Simulation summary

Formula  Space group  Case  Theory  Result  experimental value
rhombohedral Co5CrO8  #166  -  PBE+U  lattice constant a 5.799 Å; lattice constant c 14.30 Å  -
Ba4MnRe2O12  R-3m  -  PBE+U  lattice constant a 5.806 Å; lattice constant c 28.20 Å  -
rhombohedral Zr4WC5  #166  -1.5% uniaxial strain along [0001]  PBEsol  lattice constant a 3.262 Å; lattice constant c 39.24 Å; density 8.385 g/cm³; mean distance to the nearest neighbour 2.279 Å; shortest distance from W to its first shell of neighbours 2.208 Å; longest distance from W to its first shell of neighbours 2.208 Å  -
trigonal SrCa2F6  #164  -3.6% biaxial strain in the (0001) plane  PBEsol  lattice constant a 3.780 Å; lattice constant c 9.926 Å; density 3.810 g/cm³; mean distance to the nearest neighbour 2.347 Å; shortest distance from F to its first shell of neighbours 2.326 Å; longest distance from F to its first shell of neighbours 2.713 Å  -
monoclinic HfWO4  #7  at 4 GPa  PBEsol  lattice constant a 4.974 Å; lattice constant b 4.990 Å; lattice constant c 5.258 Å; density 11.11 g/cm³; mean distance to the nearest neighbour 2.030 Å; mean distance from the W site to its 7 nearest neighbours 2.063 Å  -
γ-titanium monohydride  #131  at 2.5 GPa  LDA  lattice constant a 2.860 Å; lattice constant c 4.527 Å; density 4.383 g/cm³; mean distance to the nearest neighbour 1.824 Å; shortest distance from Ti to its first shell of neighbours 1.824 Å; longest distance from Ti to its first shell of neighbours 1.824 Å  -
tetragonal NaGe5  #113  -2% uniaxial strain along [110]  r2SCAN  lattice constant a 5.568 Å; lattice constant c 7.884 Å; density 5.248 g/cm³; mean distance to the nearest neighbour 2.528 Å; shortest distance from Na to its first shell of neighbours 2.702 Å; longest distance from Na to its first shell of neighbours 3.285 Å  -
trigonal ordered MoS0.5SeTe0.5  #156  -  rev-vdW-DF2  lattice constant a 3.323 Å; lattice constant c 13.07 Å; density 6.766 g/cm³; mean distance to the nearest neighbour 2.535 Å; shortest distance from S to its first shell of neighbours 2.438 Å; longest distance from S to its first shell of neighbours 2.438 Å  -
anti-Ruddlesden-Popper Ba4Sb2O  I4/mmm  -  PBE  lattice constant a 5.285 Å; lattice constant c 18.42 Å; density 5.220 g/cm³; mean distance to the nearest neighbour 3.040 Å  a = 5.116, c = 17.946 Å (diffraction)
TaV4Al3  I4/mcm  -  PBE  lattice constant a 9.905 Å; lattice constant c 4.920 Å  -
Cr4AlC3  P63/mmc  -  PBE  lattice constant a 2.893 Å; lattice constant c 22.05 Å  -
orthorhombic Fe3CoNi8  #47  -1.2% biaxial strain in the (001) plane  PBEsol  lattice constant a 3.432 Å; lattice constant b 3.471 Å; lattice constant c 10.56 Å; density 9.189 g/cm³; mean distance to the nearest neighbour 2.441 Å; shortest distance from Co to its first shell of neighbours 2.441 Å  -
ilmenite-type manganese metastannate  -  -1.5% biaxial strain in the (0001) plane  r2SCAN  lattice constant a 5.289 Å; lattice constant c 14.72 Å; density 6.192 g/cm³; mean distance to the nearest neighbour 2.050 Å; shortest distance from Mn to its first shell of neighbours 2.104 Å; longest distance from Mn to its first shell of neighbours 2.311 Å  unstrained MnSnO3 (R-3): a = 5.359, c = 14.505 Å (diffraction)
tetragonal TiMoC  #119  +0.5% biaxial strain in the (001) plane  PBE  lattice constant a 4.288 Å; lattice constant c 8.537 Å; density 6.593 g/cm³; mean distance to the nearest neighbour 2.042 Å; shortest distance from Mo to its first shell of neighbours 1.997 Å; longest distance from Mo to its first shell of neighbours 2.148 Å  -
NbWS4  -  sheet  PBEsol  lattice constant a 3.231 Å; lattice constant b 5.609 Å; mean distance to the nearest neighbour 2.411 Å; height between the outermost atoms 3.132 Å  -
monoclinic CoPdSi2  #4  +1% biaxial strain in the (001) plane  PBEsol  lattice constant a 4.636 Å; lattice constant b 4.658 Å; lattice constant c 4.549 Å; density 7.492 g/cm³; mean distance to the nearest neighbour 2.382 Å; shortest distance from Co to its first shell of neighbours 2.351 Å  -
monoclinic NbVGa6  #12  -  LDA  lattice constant a 9.269 Å; lattice constant b 3.699 Å; lattice constant c 7.396 Å; density 8.032 g/cm³; mean distance to the nearest neighbour 2.598 Å; β of the conventional cell 113.5 °  -
rhombohedral SrAl2SnO6  #155  at 12 GPa  PBEsol  lattice constant a 5.173 Å; lattice constant c 12.66 Å; density 6.049 g/cm³; mean distance to the nearest neighbour 1.926 Å; mean distance from the Sn site to its 3 nearest neighbours 2.035 Å  -
monoclinic SnPtS2Se2  #6  -1.2% uniaxial strain along [010]  PBE+D3(BJ)  lattice constant a 6.432 Å; lattice constant b 3.664 Å; lattice constant c 10.89 Å; density 6.931 g/cm³; mean distance to the nearest neighbour 2.535 Å; shortest distance from S to its first shell of neighbours 2.425 Å  -
monoclinic Pt3NiGeSi3  #6  -  PBEsol  lattice constant a 5.455 Å; lattice constant b 3.574 Å; lattice constant c 5.951 Å; density 11.46 g/cm³; mean distance to the nearest neighbour 2.378 Å; β of the conventional cell 90.14 °  -
ScPb2NbO6  Pmm2  +1.5% uniaxial strain along [010]  r2SCAN  lattice constant a 4.011 Å; lattice constant b 8.209 Å; lattice constant c 4.247 Å; density 7.697 g/cm³; mean distance to the nearest neighbour 2.045 Å; shortest distance from O to its first shell of neighbours 1.816 Å  -
Hf2ZrNbO8  P-4m2  -1% biaxial strain in the (110) plane  PBEsol  lattice constant a 3.547 Å; lattice constant c 10.09 Å; density 8.753 g/cm³; mean distance to the nearest neighbour 2.058 Å; shortest distance from O to its first shell of neighbours 2.040 Å; longest distance from O to its first shell of neighbours 2.575 Å  -
hexagonal RhPtCu6  #187  -  PBE  lattice constant a 5.279 Å; lattice constant c 4.273 Å; density 10.94 g/cm³; mean distance to the nearest neighbour 2.608 Å; shortest distance from Cu to its first shell of neighbours 2.586 Å; longest distance from Cu to its first shell of neighbours 2.693 Å  -
orthorhombic TiVO4  #65  +1% biaxial strain in the (001) plane  PBE  lattice constant a 6.583 Å; lattice constant b 6.644 Å; lattice constant c 2.889 Å; density 4.279 g/cm³; mean distance to the nearest neighbour 1.936 Å; shortest distance from O to its first shell of neighbours 1.927 Å  -